Computed values

| compound | symmetry | case | method | remark | result | measured |
|---|---|---|---|---|---|---|
| Cs₂NiBr₅(100) surface | I4mm | 7.5-Å-thick slab | r2SCAN+rVV10 | - | theoretical electronic band gap 0.7 eV | - |
| MgHfO₃ | R3̄ | - | G0W0+BSE | - | lowest direct exciton binding energy 1.009 eV; lowest bright exciton energy 6.488 eV; refractive index at 589 nm including excitonic effects 1.979 | - |
| CdCo2F6 | P-31m | (10-11) surface, 13.2 Å film | MACE-MPA-0 (machine-learned potential) | - | specific surface energy 0.4 J m-2 | - |
| Sc5AsTe5 | C2/m | (100) surface, 6.0 Å film | hybrid DFT (HSE06) | - | electron work function 4.0 eV | - |
| ordered TiTa₀.₇₅Nb₀.₂₅C₂ | C2/m | - | DFT (r2SCAN) | - | formation energy from the elements -0.9 eV atom⁻¹ | - |
| MnPSe₄ | C2/m | ultrathin sheet, thickness of 2 layers | r2SCAN+rVV10 | - | net magnetization 0.4 μ_B/atom | - |
| SmCuO₂ | R3̄m | - | N12 | - | density of electronic states g(E) within roughly 0.2 eV on either side of the Fermi level 1.094 states/eV per atom; Fermi velocity averaged over the Fermi surface 0.701 10⁵ m/s; spin polarisation of the electronic states near the Fermi level 100 %; highest spin magnetic moment among all atomic sites 5.116 μB | - |
| NiSnO₃ | R3̄ | - | DFT (PBEsol) | - | average volume per atom 11 Å^3/atom | - |
| TaMo₁₅ | Pm3̄m | - | SOGGA | - | density of electronic states g(E) within roughly 0.4 eV on either side of the Fermi level 0.610 states/eV per atom | - |
| Ti₄MoC₄N | R3̄m | - | r2SCAN+D3(BJ)+SOC | - | density of electronic states g(E) within roughly 0.4 eV on either side of the Fermi level 0.317 states/eV per atom | - |
| CrPd₁₄Te | P4/mmm | neutral Cr on the Pd site (CrPd) (site 2 of 5), supercell size: 32 atoms, reference: pure elements | DFT (r2SCAN) | doubtful: it includes the strain energy of another functional's geometry | defect formation enthalpy ΔHf 2.2 eV | - |
| β-Pu₂O₃ | - | - | DFT (PBEsol) | - | highest spin magnetic moment among all atomic sites 4.181 μB | ordered moment = 0.6 μB (powder, for Pu, neutron diffraction below the Neel temperature of 19 K) |
| 4Hb-TaS₂ | - | vanadium substitutional on Ta (site 1 of 2), on 1 of 12 sublattice sites | DFT (PBEsol) | - | density of electronic states g(E) within roughly 0.4 eV on either side of the Fermi level 0.535 states/eV per atom; spin polarisation of the electronic states near the Fermi level 5.36 %; highest spin magnetic moment among all atomic sites 1.273 μB | - |
| SrCoTeO₅(010) surface | C2/c | 9.4-Å-thick slab | hybrid DFT (HSE06) | - | net magnetization 0.4 μ_B/atom | - |
| IrCo₁₀Ni₃ | P3m1 | Mn substitutional on Ni (MnNi) (site 2 of 3), doped with 16.7% manganese | DFT (PBEsol) | - | unit-cell parameter a 2.505 Å; c-axis lattice parameter 27.80 Å; average distance from the impurity site to the 12 nearest atoms 2.476 Å; relative change in volume per atom -0.185 % | - |
| Y₄ScS₄ | I4/m | - | DFT (PBEsol) | without LO-TO splitting | ω_max(Γ) 329 cm^-1 | - |
| La2Pd3RuGe4 | P-4m2 | - | DFT (r2SCAN) | - | density of electronic states g(E) within roughly 0.4 eV on either side of the Fermi level 0.466 states/eV per atom | - |
| ordered MgSn₀.₅Ge₀.₅N₂ | Pc | - | MACE-MPA-0 (machine-learned potential) | - | formation energy from the elements -0.5 eV atom⁻¹ | - |
| ScRh₄(110) surface | I4/m | 12.9-Å-thick slab | hybrid DFT (HSE06) | - | density of electronic states g(E) within roughly 0.2 eV on either side of the Fermi level 0.642 states/eV per atom | - |
| GeP | R3m | ultrathin sheet, thickness of 4 layers | HSE12 | doubtful | E_vac − E_VBM 5.3 eV | - |
| Al3P2As | P21 | C substituting for P (site 2 of 2), 1 in 16 | SOGGA11 | doubtful: it includes the strain energy of another functional's geometry | energy of substitution 2.0 eV | - |
| Na₂AgCl₃(100) surface | Immm | 7.9-Å-thick slab | mBEEF | - | theoretical smallest direct gap 3.005 eV | - |
| CsSbF₄(100) surface | C2 | 3.8-Å-thick slab | DFT (LDA) | - | theoretical smallest direct gap 4.420 eV | - |
| ordered Mg₀.₃₇₅Cd₀.₂₅Zn₀.₃₇₅S | Pm | neutral Mg on the Cd site (MgCd) (site 2 of 2), supercell size: 32 atoms, reference: pure elements | DFT (PBEsol) | - | defect formation enthalpy ΔHf -1.6 eV | - |